Computed values

| Compound | Symmetry | Case | Theory | Remark | Result | lab value |
|---|---|---|---|---|---|---|
| B2 ScRu | Pm-3m, #221 | (001) plane strained biaxially by +1.5%, remaining dimensions unchanged | PBE | - | DOS within ~0.2 eV of E_F 1.006 states/eV per atom; avg. Fermi velocity v_F 4.798 10⁵ m/s; ΔE vs. the undeformed cell 7.064 meV/atom; average in-plane stress (tensile positive) 4.675 GPa | - |
| hafnium platinum silicide HfPtSi2 | Pmc21, #26 | biaxially strained by -2.4% in the (010) plane | PBE | - | DOS within ~0.2 eV of E_F 0.462 states/eV per atom; ΔE vs. the undeformed cell 10.41 meV/atom; average in-plane stress (tensile positive) -4.339 GPa | - |
| CrTaS4 | Cmmm | on the lattice of CrTaSe4 | PBEsol | - | DOS within ~0.2 eV of E_F 0.428 states/eV per atom; spin polarization near the Fermi level 73.79 %; largest single-site spin moment (m_max) 2.765 μB | - |
| GaAl5N4As2 | P3m1, #156 | - | PET-OMAD-S (machine-learned potential) | - | B_0 122 GPa | - |
| sodium hydride NaH | Fm-3m, #225 | - | PBE | without LO-TO splitting | highest-frequency Γ mode without LO–TO splitting 497 cm⁻¹ | highest zone-centre phonon 500.3 cm⁻¹ (powder, zone-centre TO phonon) |
| SnSi2O6 | C222, #21 | (100) plane strained biaxially by +3%, remaining dimensions unchanged | rigid-ion Morse (force field) | - | ΔE vs. the undeformed cell 21.69 meV/atom; average in-plane stress (tensile positive) 6.614 GPa | - |
| vanadium hafnium tantalum carbide VHfTaC3 | P3m1, #156 | biaxially strained by +1.5% in the (0001) plane | PET-OMAD-S (machine-learned potential) | - | ΔE vs. the undeformed cell 7.360 meV/atom; average in-plane stress (tensile positive) 7.452 GPa | - |
| TaW2N3 | P-6m2 | -2% biaxial strain in the (0001) plane | PBE | - | V/N 10 Å^3/atom | - |
| lanthanum platinum oxide La4Pt3O10 | I4/mmm, #139 | cell parameters taken from La4Ni3O10 | PBEsol | - | DOS within ~0.4 eV of E_F 0.164 states/eV per atom | - |
| In4Se3S | P3m1, #156 | - | PET-OMat-S+D3(BJ) (machine-learned potential) | - | B_0 27 GPa | - |
| intermetallic Mn2Fe3Co7 | Fmmm, #69 | - | PET-OMat-S (machine-learned potential) | - | frequency of the lowest Γ-point optical mode (negative values denote imaginary frequencies) 118.6 cm⁻¹ | - |
| tetragonal ZrOS | - | biaxially strained by +0.75% in the (001) plane | PBE | - | calculated lowest direct band-gap energy E_dir 0.849 eV | - |
| CdI2-type VTe2 | - | - | PBE+D3(BJ) | - | V/N 23 Å^3/atom | VTe2 (C2/m): volume 24.47 Å³/atom (diffraction) |
| SnSi7C8 | Cm | +3% shear strain between [001] and [010] | PBEsol | - | electron band mass 0.35 m_e | - |
| hafnium titanium nitride HfTiN2 | P4/mmm, #123 | biaxially strained by +1.5% in the (001) plane | LAK | doubtful | ΔE vs. the undeformed cell 8.536 meV/atom | - |
| anti-CdI2-type W2C | - | - | PBEsol | - | volumetric mass density 17.04 g/cm³; average nearest-neighbor distance 2.113 Å; cell length a 3.032 Å; lattice constant c 4.649 Å; W-site bond length averaged over the 3 nearest neighbours 2.113 Å | density 17.2 g/cm³ (Mo2C type, pycnometer), a = 3, c = 4.73 Å (anti-CdI2 type) |